Crystal, Space group, System, Functional, Result, experimental value
tetragonal Ti3CN2, I4/mmm, -, PBEsol, computed bandgap energy 0.0 eV, -
CrB-type YGe, -, "(100) facet, 8.6 Å film", PBEsol, work function Φ 3.8 eV, -
B1 cadmium monoxide, -, -, PBE, mean atomic volume 14 Å³ per atom, volume 12.94 Å³/atom (diffraction)
alpha-molybdenum digermanide, -, "(010) facet, 5.2 Å film", PET-OMAD-S (machine-learned potential), surface energy per unit area 2.0 J m⁻², -